Simulation summary

Tl2Cu2SnS4 (Ibam) / hybrid DFT (HSE06) / volume: 23 Å³/atom; vs experimental value: volume 22.58 Å³/atom (175 K, diffraction)
Ba2YInTe5 (Cmc2_1) / r2SCAN+D4 / volume: 37 Å³/atom; vs experimental value: volume 35.49 Å³/atom (153 K, diffraction)
tetragonal CsAuI3 perovskite (I4/mmm) / DFT (r2SCAN) / volume: 43 Å³/atom; vs experimental value: volume 41.49 Å³/atom (297 K, diffraction)
A15 V3Ga / SCAN / volume: 14 Å³/atom
SbTeI (C2/m) / BEEF-vdW / volume: 40 Å³/atom; vs experimental value: volume 34.63 Å³/atom (diffraction)
Sc5Ge3 (P6_3/mcm) / LAK / volume: 21 Å³/atom
SiP2O7 (Pa-3) / HSEsol / volume: 11 Å³/atom; vs experimental value: SiP2O7 (P21/c): volume 10.88 Å³/atom (diffraction)
Ta3N5 (Cmcm) / DFT (PBEsol) / volume: 13 Å³/atom; vs experimental value: volume 12.73 Å³/atom (diffraction)
zircon-type LuPO4 (I41/amd) / AM05 / volume: 12 Å³/atom; vs experimental value: volume 11.45 Å³/atom (diffraction)
θ-Fe4Al13 (C2/m) / vdW-DF-cx / volume: 14 Å³/atom
alpha-ZrSi (Pnma) / MACE-MPA-0 (a learned potential that was trained on PBE), at its own relaxed structure and not DFT's / volume: 18 Å³/atom; vs experimental value: volume 17.41 Å³/atom (diffraction)
D024 HfPd3 / LAK / volume: 17 Å³/atom; vs experimental value: volume 15.57 Å³/atom (diffraction)
wurtz-stannite Cu2MgSiS4 / revPBE / volume: 20 Å³/atom; vs experimental value: volume 18.83 Å³/atom (293 K, diffraction)
PrNi5 (P6/mmm) / vdW-DF-cx / volume: 14 Å³/atom; vs experimental value: volume 14.12 Å³/atom (diffraction)
olivine LiMgPO4 / DFT (r2SCAN) / volume: 10 Å³/atom; vs experimental value: volume 10.05 Å³/atom (diffraction)
livingstonite HgSb4S8 / DFT (PBEsol) / volume: 23 Å³/atom; vs experimental value: volume 24.64 Å³/atom (diffraction)